{"compound": "PbCd3SSe3", "space_group": "Pmm2", "system": "Sn substituting for Pb, 1 in 4", "method": "PBEsol", "substitution energy [eV]": 0.3}
{"compound": "Cd7Se2Te5", "space_group": "R3m", "method": "r2SCAN", "calculated maximum gap around the Fermi energy [eV]": 0.725, "calculated E_LUMO − E_HOMO [eV]": 0.725, "expt.": "Cd7Se2Te5 (alloy, F-43m): band gap = 1.39 eV (film, 295 K, band-edge)"}
{"compound": "Cu2AuPd2", "system": "slab model of the (001) surface, ~9 Å slab cut parallel to {110} of the tetragonal parent structure, with Zn occupying the outermost Pd sites", "method": "HSEsol", "density of states N(E) averaged over approximately E_F ± 0.2 eV [states/eV per atom]": 0.292}
{"compound": "(11-20)-oriented PrNaS2 surface", "space_group": "R-3m", "system": "t_film = 8.1 Å", "method": "PBEsol", "workfunction [eV]": 3.4}
{"compound": "Mn3Al10", "space_group": "P63/mmc", "method": "AM05", "density of states N(E) averaged over approximately E_F ± 0.4 eV [states/eV per atom]": 0.565, "spin polarization near E_F [%]": 10.18, "maximum local spin moment [μ_B]": 0.839}
{"compound": "(11-20)-oriented Cu3YP2 surface", "space_group": "P-3m1", "system": "t_film = 7.9 Å", "method": "optPBE-vdW", "remark": "doubtful: it includes the strain energy of another functional's geometry", "surface energy per unit area [J m⁻²]": 1.0}
{"compound": "(100)-oriented ZrHf2CN2 surface", "space_group": "Immm", "system": "t_film = 9.7 Å", "method": "optPBE-vdW", "remark": "doubtful: it includes the strain energy of another functional's geometry", "surface energy per unit area [J m⁻²]": 3.2}
{"compound": "TaKO3", "space_group": "C2/m", "method": "HSE06", "calculated maximum gap around the Fermi energy [eV]": 5.133, "calculated E_LUMO − E_HOMO [eV]": 5.133, "expt.": "TaKO3 (Pm-3m): band gap = 3.6 eV (n-type)"}
{"compound": "(010)-oriented KGeF2Cl surface", "space_group": "P21/m", "system": "t_film = 11.7 Å", "method": "r2SCAN", "surface energy per unit area [J m⁻²]": 0.2}
{"compound": "V", "space_group": "Im-3m", "method": "HSE06", "density of states N(E) averaged over approximately E_F ± 0.4 eV [states/eV per atom]": 1.268}
{"compound": "MnSc6As2", "space_group": "P-62m", "system": "neutral O at an interstitial site (O_i), 27 atoms per supercell", "method": "HISS", "density of states N(E) averaged over approximately E_F ± 0.4 eV [states/eV per atom]": 0.510}
{"compound": "MgO2", "space_group": "Pa-3", "system": "(110) surface, 5.1 Å film", "method": "HSE06", "calculated electronic band gap [eV]": 3.8, "expt.": "MgO2 (Pa-3): optical gap = 4.41 eV (nanostructure, UV-Vis absorption)"}